First-principles data

PBEsol run on ordered Ga0.8Al0.2P0.2As0.8 in I-4m2, no. 119 finished: elastic stiffness coefficient c13 = 52.51 GPa, elastic stiffness coefficient c33 = 113.7 GPa, elastic stiffness coefficient c44 = 55.68 GPa, VRH Poisson's ratio = 0.249, empirically estimated Vickers hardness = 6.656 GPa, aggregate compressional wave velocity V_P = 5.259 km/s
PBE run on InGaAl2O6 in R3, neutral In vacancy, 40-atom cell, from the pure elements finished: defect formation energy = 7.49 eV
HSE06@PBE run on ordered InTe0.5Se0.25S0.25 in Cm, no. 8, 2D form, thickness of 2 layers finished: calculated band gap = 1.28 eV
HSE06@PBE run on MgNaBO3 in C2/c, no. 15, Si atom occupying a B lattice site (Si_B), sublattice concentration 1/6 (remark: doubtful) finished: calculated largest gap near E_F = 2.285 eV
TPSS run on LiNbO3-type zinc tin trioxide, Al atom occupying a Sn lattice site (Al_Sn), sublattice concentration 1/8 finished: calculated largest gap near E_F = 1.665 eV, calculated energy of the lowest unoccupied state relative to the highest occupied state = 0.000 eV; vs lab value: undoped ZnSnO3 (R3c): band gap = 3.4 eV
PBEsol run on Ta3Nb2C5 in C2/m, Hf substituting for Ta (site 2 of 2), 16.7% Hf finished: near-Fermi-level density of states (DOS, window half-width ≈ 0.4 eV) = 0.326 states/eV per atom
r2SCAN run on In4P2AsSb in R3m, neutral Sb-on-As antisite, 32-atom cell, from the pure elements (remark: doubtful) finished: defect formation energy = 0.54 eV
PBEsol run on LaSi2TaO8 in I-4m2, no. 119 finished: enthalpy of formation = -2.95 eV per atom
PBEsol run on GaIn2As3 in Imm2, no. 44, Si atom occupying an As lattice site (Si_As) (next to 2 Ga and 2 In), sublattice concentration 1/15 (remark: doubtful: it relaxed to a cell whose proportions differ from the given one's by over 8%) finished: calculated energy of the lowest unoccupied state relative to the highest occupied state = 0.000 eV
PBE run on Sr2PbO4-type dicadmium stannate finished: cell parameter a = 5.645 Å, b = 10.11 Å, c-axis lattice parameter = 3.241 Å; vs lab value: a = 5.546, b = 9.888, c = 3.193 Å (diffraction, on the paper's own axes)
PBE run on Mg2SnZn3S3Se3 in P31m, (10-10) surface, 6.0 Å film finished: E_surf = 0.29 J/m^2
PET-OMAD-S (machine-learned potential) run on HfTi2Ta3N6 in Pmm2 finished: Γ-point frequency of the computational cell's topmost phonon branch = 624.3 1/cm
LDA run on Ca3S2Se in P-6m2, (11-20) surface, 6.0 Å film finished: electron affinity χ = 2.91 eV
B3LYP run on orthorhombic barium dibromide finished: calculated largest gap near E_F = 5.829 eV, calculated energy of the lowest unoccupied state relative to the highest occupied state = 5.829 eV
PBEsol run on NiPdCoFe3 in Amm2, no. 38, (010) face, slab thickness = 3.7 Å finished: near-Fermi-level density of states (DOS, window half-width ≈ 0.2 eV) = 1.109 states/eV per atom, spin polarization near E_F = -72.07 %, maximum atom-resolved spin moment = 2.996 μB
PBEsol run on ordered Ga0.5Al0.5As0.5Sb0.5 in P3m1, no. 156, Si atom occupying a Ga lattice site (Si_Ga), sublattice concentration 1/9 (remark: doubtful: it includes the strain energy of another functional's geometry) finished: substitution energy = 1.16 eV
PBEsol run on In3AsP2 in P4mm, no. 99, (110) face, slab thickness = 5.6 Å finished: vacuum work function = 4.76 eV
PBE run on ordered Ge0.25Sn0.25Si0.5O2 in Immm, no. 71 finished: m_h* (harmonic average over directions) = 1.382 m₀, G_VRH = 133.1 GPa, E_VRH = 333.6 GPa, Γ-point frequency of the computational cell's topmost phonon branch = 853.4 1/cm, mixing enthalpy with respect to Immm GeSi3O8 and Immm GeSn3O8 = 77.48 meV per atom, VRH Poisson's ratio = 0.254
LDA run on CaK2C2O6 in C2/m, no. 12, neutral vacant K site (Va_K), 33 atoms per supercell (remark: doubtful: the moment doesn't fit the electron count, so bands are partly filled on this k-mesh) finished: calculated largest gap near E_F = 4.349 eV, calculated energy of the lowest unoccupied state relative to the highest occupied state = 0.000 eV
PBE run on Co2PBr in P-6m2, no. 187, (11-20) face, slab thickness = 9.8 Å finished: vacuum work function = 5.36 eV
HSE06@PBE run on Pb4S3O, sheet finished: calculated band gap = 1.54 eV
PBE run on ordered W0.5Mo0.5N in P63/mmc, no. 194, C atom occupying a N lattice site (C_N), sublattice concentration 1/16 finished: near-Fermi-level density of states (DOS, window half-width ≈ 0.4 eV) = 0.400 states/eV per atom
PBE+D3(BJ) run on PtSeTe in P3m1, no. 156 finished: near-Fermi-level density of states (DOS, window half-width ≈ 0.4 eV) = 0.328 states/eV per atom
PBEsol run on ordered Sn0.5Si0.5O2 in Cmmm, no. 65, (010) face, slab thickness = 12.9 Å finished: electron affinity χ = 5.82 eV